First-principles data

ZrMoN2 (P-6m2); PET-MAD-S 1.6 (machine-learned potential); lowest ω_opt(Γ) (< 0 if imaginary) 147.7 cm^-1
Ruddlesden-Popper Ba2PbO4 (I4/mmm), (001) surface, 6.6 Å film; PBE0@PBE; calculated band gap 3.3 eV; vs experiment: bulk Ba2PbO4 (tetragonal, I4/mmm): band gap 1.7 eV (powder)
Mn2CuAuIn8 (P422); PET-OMat-S (machine-learned potential) (remark: not the ground state); polycrystalline shear modulus in the Voigt-Reuss-Hill approximation 18.33 GPa; E_VRH 50.62 GPa; maximum zone-centre vibrational frequency of the computational cell 206.5 cm^-1; E_mix (ref. MnCuIn4 and MnAuIn4, both I422) 0.942 meV/atom; isotropic Poisson ratio (VRH) 0.381; polycrystalline longitudinal elastic wave velocity vl 3.329 km s⁻¹
(11-20) Y2ScAlO6 surface (P-6m2), 7.0 Å slab; LDA; VBM depth below vacuum 5.4 eV
(11-20) GeSi4C surface (P3m1), 5.4 Å slab; r2SCAN (remark: doubtful: it includes the strain energy of another functional's geometry); surface energy per unit area 0.9 J m-2
Si8CGe7 (P1), neutral Si-site vacancy (site 3 of 4), 32-atom supercell, elemental reference states; PET-OMat-S (machine-learned potential); energy of formation 2.4 eV
Li5AgCl6 (P-3m1), Se substituting for Cl (site 2 of 3), 1 in 24; WC; calculated largest Eg near the Fermi energy 2.611 eV; calculated energy gap between occupied and unoccupied states 0.000 eV
monoclinic HfO2 (P21/c), (001) surface, 5.2 Å film; PBE; surface energy per unit area 1.3 J m-2